First-principles data

aluminum niobium oxide (AlNbO<sub>4</sub>) in P-4m2, P = 5 GPa by PBE0@PBE => theoretical band gap 4.97 eV
tin platinum telluride (SnPtTe<sub>4</sub>), ultrathin sheet, +3.6% in-plane biaxial strain by HSE03 => theoretical band gap 0.29 eV
ReTaS<sub>2</sub>Te<sub>2</sub> in P3m1, +1.5% (0001) biaxial strain, out-of-plane dimension fixed by PBE => theoretical band gap 0.00 eV
Sb2SeTe2, sheet, +0.75% biaxial strain in its plane by HSE06@PBE => theoretical band gap 1.13 eV
LaScO3 in P3m1 by mBJ => theoretical band gap 4.54 eV; vs experiment: LaScO3 (Pnma): band gap 6.0 eV (onset of optical conductivity)
2H-GaCuO<sub>2</sub>, biaxially strained by +2% in the (0001) plane by LDA => theoretical band gap 0.60 eV; vs experiment: unstrained GaCuO2 (delafossite): optical gap 3.6 eV (direct absorption edge)
hafnium vanadium titanium oxide (HfVTi<sub>2</sub>O<sub>8</sub>) in Cmm2 by SCAN => theoretical band gap 0.39 eV
InFeNP in Pmm2 by PBEsol => theoretical band gap 0.00 eV
α-GeTe in R3m by WC => theoretical band gap 0.41 eV; vs experiment: optical gap 0.8 eV (crystalline, approximate absorption edge, probably Burstein-shifted above the true gap)
ordered In<sub>0.4</sub>Ga<sub>0.4</sub>Al<sub>0.2</sub>N in Imm2 by HSE06@PBE => theoretical band gap 1.56 eV
TiO2-II in Pbcn by r2SCAN => theoretical band gap 3.05 eV; vs experiment: TiO2 (Pbcn): band gap 3.18 eV (powder, nanostructure, valence-loss EELS and UV-VIS diffuse reflectance)
cesium magnesium chloride (CsMgCl<sub>3</sub>) in P6<sub>3</sub>/mmc by HSE06 => theoretical band gap 6.81 eV; vs experiment: band gap 8.5 eV
gallium aluminum antimonide (GaAl<sub>2</sub>Sb<sub>3</sub>) in Imm2 by HSE06 => theoretical band gap 1.46 eV
strontium zirconium telluride (SrZrTe<sub>3</sub>) in P6<sub>3</sub>/mmc, cell parameters taken from BaZrTe<sub>3</sub> by PBEsol => theoretical band gap 0.00 eV
chromium chloride (CrCl<sub>3</sub>), ultrathin sheet, +1% in-plane biaxial strain by PBEsol => theoretical band gap 1.66 eV
vanadium molybdenum oxide (V<sub>3</sub>MoO<sub>6</sub>) in R3, biaxially strained by +0.8% in the (0001) plane by PBEsol => theoretical band gap 0.00 eV
Ca6MnN5 in P63/mcm, spins ferromagnetic by HSE06 => theoretical band gap 2.18 eV
VTaCN in P3m1, +4.5% (10-10) biaxial strain, out-of-plane dimension fixed by PBEsol => theoretical band gap 0.00 eV
rhombohedral MoS<sub>2</sub>, P = 0.5 GPa by HSE06@PBE => theoretical band gap 1.21 eV
Ti<sub>2</sub>SiTe<sub>6</sub> in C2/m, biaxially strained by +1% in the (001) plane by rev-vdW-DF2 => theoretical band gap 0.00 eV
gold scandium oxide (AuScO<sub>2</sub>) in P6<sub>3</sub>/mmc, biaxially strained by +3% in the (0001) plane by PBEsol (remark: doubtful) => theoretical band gap 2.03 eV
potassium magnesium antimonide (KMgSb) in P4/nmm, biaxially strained by -1.5% in the (001) plane by PBEsol => theoretical band gap 1.41 eV
ordered ZnSe<sub>0.5</sub>Te<sub>0.5</sub> in P-4m2, uniaxial strain ∥ [110]: +1% by HSE06@PBE => theoretical band gap 1.67 eV; vs experiment: unstrained ZnSe0.5Te0.5 (alloy, F-43m): band gap 2.3 eV
molybdite (MoO<sub>3</sub>) by HSE06@PBE => theoretical band gap 3.34 eV; vs experiment: band gap 3.2 eV (orthorhombic alpha-MoO3)
intermetallic FeNi<sub>2</sub> in I4/mmm by rev-vdW-DF2 => theoretical band gap 0.00 eV
rhombohedral AlLaO<sub>3</sub>, uniaxial strain ∥ [11-20]: +2.25% by PBE0 => theoretical band gap 5.94 eV; vs experiment: unstrained AlLaO3 (perovskite, R-3c): band gap 5.6 eV
Ge2ZrSnO6 in I4mm, at 6 GPa by GLLB-SC => theoretical band gap 3.18 eV
indium gallium aluminum antimonide (InGaAlSb<sub>3</sub>) in Imm2, biaxially strained by +1% in the (100) plane by HSE06@PBE => theoretical band gap 0.68 eV
silver vanadium oxide (Ag<sub>4</sub>VO<sub>4</sub>) in I-4, biaxially strained by +1% in the (100) plane by PBEsol => theoretical band gap 0.00 eV
ordered ZnSn<sub>0.5</sub>Si<sub>0.5</sub>O<sub>3</sub> in R3, biaxially strained by +1.6% in the (0001) plane by GLLB-SC => theoretical band gap 4.20 eV
potassium zinc oxide (K<sub>2</sub>Zn<sub>6</sub>O<sub>7</sub>) in P4<sub>2</sub>/mnm, biaxially strained by +1.5% in the (100) plane by HSE06 => theoretical band gap 2.49 eV
ordered Mg<sub>0.5</sub>Zn<sub>0.5</sub>Ga<sub>2</sub>O<sub>4</sub> in F-43m by PBE => theoretical band gap 2.90 eV; vs experiment: Mg0.5Zn0.5Ga2O4 (alloy, Fd-3m): band gap 4.75 eV (optical absorption)